{"formula": "AuCuY₂", "sg": "Fm-3m", "xc": "MS-PBEl", "mean density of states in a window of roughly ±0.2 eV centred on EF [states/eV per atom]": 0.544, "mean Fermi velocity ⟨vF⟩ [10⁵ m/s]": 4.791}
{"formula": "Pt₄Ru₃Fe", "sg": "I4/mmm", "xc": "r2SCAN", "remark": "not the ground state", "total magnetic moment per atom [Bohr magnetons per atom]": 0.82}
{"formula": "SnAuCu", "sg": "I4/mmm", "case": "under uniaxial strain of +4.5% in the [110] direction", "xc": "r2SCAN+SOC", "mean density of states in a window of roughly ±0.2 eV centred on EF [states/eV per atom]": 0.302, "stress along the uniaxial loading direction (positive for tension) [GPa]": 2.475}
{"formula": "NdIr2", "sg": "Fd-3m", "xc": "PBEsol", "formation energy [eV/atom]": -0.71, "experiment": "formation enthalpy -203 kJ/mol (give or take 0.016, by direct synthesis calorimetry)"}
{"formula": "RbCaSbBr6", "sg": "P312", "xc": "PBEsol", "CBM effective mass [m0]": 1.04}
{"formula": "calcium fluoride", "sg": "Pnma", "xc": "sX-LDA", "remark": "doubtful: it includes the strain energy of another functional's geometry", "total energy relative to the CaF₂-type structure [meV/atom]": 40.26}
{"formula": "Rb2GeF2Cl4", "sg": "I4/mmm", "xc": "SevenNet-l3i5 (machine-learned potential)", "volume per atom [A^3/atom]": 26.7}
{"formula": "Al₂CaTe₄", "sg": "I422", "xc": "PBEsol", "hole conductivity effective mass (directional harmonic mean) [m0]": 0.275, "arithmetic mean of the Voigt and Reuss shear moduli [GPa]": 16.32, "Young's modulus (Voigt–Reuss–Hill average) [GPa]": 41.61, "C11 [GPa]": 38.67, "C12 [GPa]": 26.61}
{"formula": "Cu₂NiPt", "sg": "Pmm2", "xc": "r2SCAN", "volume per atom [A^3/atom]": 12.3}
{"formula": "Sn₈CoFe₃", "sg": "P422", "xc": "r2SCAN", "remark": "not the ground state", "mean density of states in a window of roughly ±0.4 eV centred on EF [states/eV per atom]": 0.496, "spin polarisation near the Fermi level [%]": -16.33, "highest zone-center phonon frequency of the computed cell [cm⁻¹]": 193.4, "highest spin magnetic moment among all atomic sites [Bohr magnetons]": 2.564, "FeSn₂–CoSn₂ mixing energy (I4/mcm endmembers as reference) [meV/atom]": 3.909}
{"formula": "LaRh2In2B", "sg": "P4/mmm", "xc": "PET-OMat-S (machine-learned potential)", "formation energy [eV/atom]": -0.48}
{"formula": "Ni₂BaP₂", "sg": "I4/mmm", "xc": "HSE06", "volume per atom [A^3/atom]": 18.5}